Computed values

Task: estimate the DFT (PBEsol) result for rock-salt TiN (Fm-3m).
Answer: DOS near EF (about ±0.2 eV) 0.406 states/eV per atom and mean magnitude of the group velocity on the Fermi surface 7.272 10⁵ m/s

Q: What does DFT-LDA give for the (11-20) surface plane of rhombohedral SnPbSeTe (R3m) (film 4.4 angstroms in thickness)?
A: The electron affinity is 3.92 eV.

Q: What does revPBE+D3(BJ) give for a neutral sulfur vacancy defect in rhombohedral ZnHgSSe (R3m) (28-site supercell, all Δμ = 0 relative to the elemental phases) (remark: doubtful: it includes the strain energy of another functional's geometry)?
A: The energy of formation is 1.40 eV.

Task: estimate the PET-OMAD-S (machine-learned potential) result for a substitutional silicon atom in rhombohedral antimony (R-3m) (doped at 1 in 32, biaxially strained by +1.5% in the (0001) plane).
Answer: substitutional energy 0.79 eV

Task: estimate the HSE06 hybrid DFT result for a neutral indium vacancy defect (site 4 of 4) in trigonal GaIn2As2Sb (P3m1) (cell size N_atoms = 36) (remark: doubtful).
Answer: net μ_spin per cell 0.468 Bohr magnetons and largest atomic spin magnetic moment 0.084 Bohr magnetons

Task: estimate the DFT-LDA result for the (11-20) surface plane of trigonal Ca2BaSb2 (P-3m1) (film 7.6 angstroms in thickness).
Answer: theoretical band gap Eg 0.78 eV

Task: estimate the PET-OMat-S (machine-learned potential) result for Co5Pt (P2/m) (remark: without LO-TO splitting).
Answer: highest-frequency Γ mode without LO–TO splitting 267 cm⁻¹

Task: estimate the PBE+D3(BJ) result for an ultrathin sheet of rhombohedral BiSbSeTe2 (R3m) (2-layer-thick film).
Answer: cleavage energy 0.47 J m⁻²

Task: estimate the SevenNet-0 (machine-learned potential) result for monoclinic Ga2Cd3GeO8 (Cm).
Answer: enthalpy of formation -1.42 eV/atom

Q: What does PET-MAD-S 1.6 (machine-learned potential) give for bcc magnesium?
A: The bulk modulus B is 37 GPa.
As measured, Mg (P63/mmc) has a bulk modulus of 36 GPa (polycrystal, 293 K).

Task: estimate the PET-OMat-S (machine-learned potential) result for PtPd2NiSi2Ge2 (Pm).
Answer: enthalpy of formation -0.46 eV/atom

Q: What does HSE06@PBE give for orthorhombic Nb2O5 (niobium pentoxide) (Pmmn)?
A: The theoretical lowest direct band-gap energy E_dir is 4.789 eV.
Experimentally, Nb2O5 (orthorhombic T-phase, Pbam) has a band gap of 3.42 eV (powder, UV-vis spectroscopy).